Crystal & Space group & System & Method & Result & measured \\
\hline
Ba4BiAsO8 & Cmmm & +1.5% uniaxial strain along [100] & MACE-MPA-0 (machine-learned potential) & softest optical mode frequency at q = 0 (negative if unstable) -53.92 cm^-1 & - \\
La2Zn2Sn & Immm & - & PBEsol & softest optical mode frequency at q = 0 (negative if unstable) 64.95 cm^-1; electron-phonon coupling parameter 0.866; electron mean free path at 300 K 2.019 nm & - \\
WAl$_{2}$O$_{6}$ & P$\bar{3}$1m & -3.6% biaxial strain in the (0001) plane & r2SCAN & softest optical mode frequency at q = 0 (negative if unstable) 282.0 cm^-1; average ε$_{∞}$ 4.821; directionally averaged long-wavelength refractive index 2.196; refractive index difference n$_{e}$ − n$_{o}$ 0.208 & - \\
Al$_{3}$InTi$_{2}$ & Cmmm & - & PET-OMat-S (machine-learned potential) & softest optical mode frequency at q = 0 (negative if unstable) 131.5 cm^-1 & - \\
CuAgSc$_{2}$ & Cmcm & - & PET-OMat-S (machine-learned potential) & softest optical mode frequency at q = 0 (negative if unstable) 32.81 cm^-1 & - \\
AuAsO$_{4}$ & I$\bar{4}$ & - & PET-MAD-S 1.6 (machine-learned potential) & softest optical mode frequency at q = 0 (negative if unstable) 170.8 cm^-1; average lattice thermal conductivity at 300 K 18.42 W/m·K; lattice thermal conductivity κ$_{⊥}$ (normal to c) at 300 K 24.58 W/m·K; lattice thermal conductivity in the c direction at 300 K 6.106 W/m·K; average κ$_{L}$ at 300 K (isotopically pure) 18.43 W/m·K & - \\
ZnSrSi & P6$_{3}$/mmc & - & HISS & softest optical mode frequency at q = 0 (negative if unstable) 91.44 cm^-1 & - \\
Mo$_{2}$WS$_{4}$Te$_{2}$ & Cm & - & rVV10 & softest optical mode frequency at q = 0 (negative if unstable) 84.41 cm^-1 & - \\
InAu$_{2}$PdSb & P3m1 & - & PBEsol & softest optical mode frequency at q = 0 (negative if unstable) 55.49 cm^-1 & - \\
NbS & P$\bar{6}$m2 & - & SevenNet-0 (machine-learned potential) & softest optical mode frequency at q = 0 (negative if unstable) 210.0 cm^-1 & - \\
LaNa$_{2}$Ba & P4/mmm & - & PBEsol & softest optical mode frequency at q = 0 (negative if unstable) 29.11 cm^-1 & - \\
Cr$_{3}$Ta$_{4}$ & P6/mmm & +1.2% uniaxial strain along [0001] & PBEsol & softest optical mode frequency at q = 0 (negative if unstable) 111.4 cm^-1 & - \\
Ti6ZnAl & Pm-3 & - & PBEsol & softest optical mode frequency at q = 0 (negative if unstable) 151.8 cm^-1; electron-phonon coupling parameter 0.213; electron mean free path at 300 K 6.125 nm & - \\
MoTaCN & Pmn2$_{1}$ & - & MACE-MPA-0 (machine-learned potential) & softest optical mode frequency at q = 0 (negative if unstable) 93.19 cm^-1 & - \\
Pb$_{5}$Sb$_{2}$OTe & P4/mmm & - & r2SCAN & softest optical mode frequency at q = 0 (negative if unstable) -124.6 cm^-1 & - \\
NbAlO$_{4}$ & P2/c & -1% biaxial strain in the (100) plane & r2SCAN & softest optical mode frequency at q = 0 (negative if unstable) 158.2 cm^-1; average ε$_{∞}$ 4.647; directionally averaged long-wavelength refractive index 2.156 & - \\
Cu$_{2}$SbNS$_{8}$ & C2 & - & r2SCAN+D3(BJ) & softest optical mode frequency at q = 0 (negative if unstable) 39.98 cm^-1 & - \\
L12 SnPt$_{3}$ & - & +2% biaxial strain in the (001) plane & PET-OMat-S (machine-learned potential) & softest optical mode frequency at q = 0 (negative if unstable) 64.86 cm^-1 & - \\
AlV$_{4}$MgC$_{2}$ & P$\bar{6}$m2 & - & MACE-MPA-0 (machine-learned potential) & softest optical mode frequency at q = 0 (negative if unstable) 86.00 cm^-1 & - \\
Hg$_{2}$Cd$_{3}$Se$_{5}$ & R3m & on the lattice of Cd3Hg2S5 & PET-OMAD-S+D3(BJ) (machine-learned potential) & softest optical mode frequency at q = 0 (negative if unstable) -26.62 cm^-1 & - \\
beta-RbSiH$_{3}$ & - & - & r2SCAN & softest optical mode frequency at q = 0 (negative if unstable) 53.64 cm^-1 & - \\
PtAgWV & Pmmm & - & PBEsol & softest optical mode frequency at q = 0 (negative if unstable) 85.39 cm^-1 & - \\
MoTa$_{2}$V & P4/mmm & - & PBEsol & softest optical mode frequency at q = 0 (negative if unstable) 93.16 cm^-1; phonon contribution to the basal-plane electrical resistivity at 300 K 13.18 μΩ-cm; c-axis electron-phonon resistivity at 300 K 13.01 μΩ-cm; electron-phonon coupling parameter 0.736; electron mean free path at 300 K 4.514 nm & - \\
Sn$_{4}$GeTe$_{5}$ & I4 & +1.12% shear strain between [100] and [001] & PET-OMat-S (machine-learned potential) & softest optical mode frequency at q = 0 (negative if unstable) 37.25 cm^-1 & - \\
PbCoTi$_{2}$ & F$\bar{4}$3m & on the lattice of Ti2CoAl & PBEsol & softest optical mode frequency at q = 0 (negative if unstable) 205.4 cm^-1 & - \\
ZnAuZr$_{2}$ & P4/mmm & - & PBEsol & softest optical mode frequency at q = 0 (negative if unstable) 89.39 cm^-1 & - \\
Ir$_{2}$Ru$_{4}$WTa & C2/m & - & PET-MAD-S 1.6 (machine-learned potential) & softest optical mode frequency at q = 0 (negative if unstable) 54.37 cm^-1 & - \\
InLaSb$_{2}$Te$_{6}$ & Imm2 & - & r2SCAN & softest optical mode frequency at q = 0 (negative if unstable) -64.77 cm^-1 & - \\
SnSi5C6 & P-4m2 & - & r2SCAN & softest optical mode frequency at q = 0 (negative if unstable) 132.2 cm^-1; average lattice thermal conductivity at 300 K 158.1 W/m·K; lattice thermal conductivity κ$_{⊥}$ (normal to c) at 300 K 200.7 W/m·K; lattice thermal conductivity in the c direction at 300 K 72.91 W/m·K; average κ$_{L}$ at 300 K (isotopically pure) 195.9 W/m·K & - \\
Al$_{2}$S$_{3}$ & R$\bar{3}$ & - & r2SCAN & softest optical mode frequency at q = 0 (negative if unstable) 171.1 cm^-1; average ε$_{∞}$ 6.008; directionally averaged long-wavelength refractive index 2.451; refractive index difference n$_{e}$ − n$_{o}$ -0.049 & - \\
wurtzite BP & - & -0.8% uniaxial strain along [0001] & r2SCAN & softest optical mode frequency at q = 0 (negative if unstable) 222.7 cm^-1; average lattice thermal conductivity at 300 K 435.4 W/m·K; lattice thermal conductivity κ$_{⊥}$ (normal to c) at 300 K 457.5 W/m·K; lattice thermal conductivity in the c direction at 300 K 391.2 W/m·K; average κ$_{L}$ at 300 K (isotopically pure) 473.1 W/m·K & unstrained BP (F-43m): thermal conductivity = 350 W/(m K) (300 K); unstrained BP (cubic, F-43m): thermal conductivity = 500 W/(m K) (298 K) \\
Sn$_{2}$Ir$_{2}$Mg & P$\bar{3}$m1 & +0.75% biaxial strain in the (11-20) plane & PBEsol & softest optical mode frequency at q = 0 (negative if unstable) 73.79 cm^-1 & - \\